Computed values

optB86b-vdW gives zincblende CdSe (F$\bar{4}$3m, No. 216) (+3% strain along [110], no Poisson relaxation) a strain energy per atom of 5.656 meV/atom and a σ (uniaxial, tension positive) of 2.055 GPa.

PBEsol gives CuGaIrPd (F$\bar{4}$3m, No. 216) (external pressure of 10 GPa) a V/N of 12.8 A^3/atom.

r2SCAN+D3(BJ) predicts that HRbS (R3m, No. 160) (external pressure of 3 GPa) has an enthalpy difference with respect to the Cmcm structure of 14.62 meV/atom.

HSE06 gives GeO$_{8}$SnTi$_{2}$ (Cmmm, No. 65) (at the lattice parameters of Hf$_{2}$SnGeO$_{8}$) a calculated min. direct gap of 2.775 eV.

PET-OMat-S (machine-learned potential) predicts that Ge$_{2}$PbTe$_{3}$ (Cm, No. 8) (remark: without LO-TO splitting) has a top zone-centre optical mode of 150 cm^-1.

optB86b-vdW gives AgCu$_{4}$Sn (F$\bar{4}$3m, No. 216) a mean density of states in a window of roughly ±0.2 eV centred on E$_{F}$ of 0.395 states/eV per atom.

r2SCAN gives BHf$_{5}$N$_{4}$ (I4/m, No. 87) (external pressure of 6 GPa) a mean density of states in a window of roughly ±0.2 eV centred on E$_{F}$ of 0.238 states/eV per atom.

PBEsol predicts that CLa$_{2}$NiZn (P4/mmm, No. 123) has a mean density of states in a window of roughly ±0.4 eV centred on E$_{F}$ of 0.813 states/eV per atom.

HSE06 predicts that AgIn$_{2}$NaS$_{2}$Te$_{2}$ (C2, No. 5) (remark: without LO-TO splitting) has a top zone-centre optical mode of 303 cm^-1.

r2SCAN gives NbCuZn (Cmcm) a lowest optical phonon frequency at Γ (imaginary shown as negative) of 83.08 cm^-1.

optB88-vdW predicts that AlAs$_{3}$BIn (Pmn2$_{1}$, No. 31) has a calculated bandgap energy of 0.45 eV.

Experiment gives LaO4Ta (Cmc21) a volume of 13.72 Å³/atom (diffraction). PET-OMat-S (machine-learned potential) gives LaO$_{4}$Ta (I4$_{1}$/a, No. 88) a V/N of 14.4 A^3/atom.

HSE06 gives K2PtP2 (Cmcm) a calculated min. direct gap of 1.581 eV.

LDA gives H$_{6}$LuRh (R$\bar{3}$m, No. 166) an elastic Debye temperature θ$_{D}$ of 441.5 K.

B3PW91 predicts that AlNbO4 (F-43m) has a calculated bandgap energy of 6.87 eV.

r2SCAN+D3(BJ) predicts that NbPt$_{8}$V (Cmmm, No. 65) has a formation enthalpy of -0.37 eV per atom.

r2SCAN predicts that AlCuPd$_{2}$ (Fmmm, No. 69) has a V/N of 13.6 A^3/atom.

r2SCAN predicts that Ag$_{3}$RuSi$_{4}$Yb$_{2}$ (C222, No. 21) has a density of 8.229 g/cm³, a ⟨d$_{NN}$⟩ of 2.547 Å, a lattice parameter a of 5.846 Å, a lattice parameter b of 10.44 Å, a cell parameter along the c axis of 5.839 Å and an average distance d$_{avg}$ from Ru to the 4 nearest atoms of 2.402 Å.

PET-MAD-S 1.6+D3(BJ) (machine-learned potential) predicts that NaRhSe2 (R3m) has a formation enthalpy of -0.75 eV per atom.

PBEsol gives AsBa$_{2}$O$_{6}$Sc (Fm$\bar{3}$m, No. 225) (remark: doubtful) a m$_{h}$* (harmonic average over directions) of 1.236 mₑ.

r2SCAN+rVV10 gives Ni3As2O8 (P-1) a calculated bandgap energy of 1.61 eV.

r2SCAN gives AlCo$_{3}$Nb$_{2}$ (Cmmm, No. 65) a V/N of 13.1 A^3/atom.

PBEsol predicts that NaLuPoTe (R-3m) (2 + 2 superlattice) has an ε$_{∞}$ (isotropic average) of 8.660 and a n$_{∞}$ (orientational average) of 2.943.

SOGGA predicts that As$_{4}$Sc$_{7}$Zr (I$\bar{4}$2m, No. 121) has a V/N of 19.2 A^3/atom.

SevenNet-0 (machine-learned potential) predicts that Hg$_{3}$LaSi (Fmm2, No. 42) (remark: doubtful: it relaxed to a cell whose proportions differ from the given one's by over 8%) has a max. Γ phonon freq. (computed cell) of 257.9 cm^-1.

HISS predicts that In5GaAs2Sb4 (C2) has a V/N of 31.0 A^3/atom.

Measurements on CrCuSe2 (R3m) find a volume of 18.89 Å³/atom (diffraction). PET-OMat-S (machine-learned potential) gives CrCuSe$_{2}$ (R3m, No. 160) a V/N of 19.3 A^3/atom.

PBEsol gives L12 Pd$_{3}$Sn (Pm$\bar{3}$m, No. 221) ((001) in-plane biaxial strain of +3.6%) a lowest optical phonon frequency at Γ (imaginary shown as negative) of 83.15 cm^-1.

HSE06 gives Cu$_{2}$SSiTe$_{2}$ (Cm, No. 8) a calculated bandgap energy of 0.00 eV.

PBEsol gives Cs$_{4}$CuO$_{2}$RbTe (P4/mmm, No. 123) (+1.12% [110]/[001] shear strain) a lowest optical phonon frequency at Γ (imaginary shown as negative) of 27.17 cm^-1.

PBEsol gives AuCaGe$_{2}$Ni (I$\bar{4}$m2, No. 119) a V/N of 18.1 A^3/atom.

PBEsol predicts that BrClI$_{2}$La$_{4}$O$_{4}$ (I4mm, No. 107) (remark: doubtful: it relaxed to a cell whose proportions differ from the given one's by over 8%) has a V/N of 22.7 A^3/atom.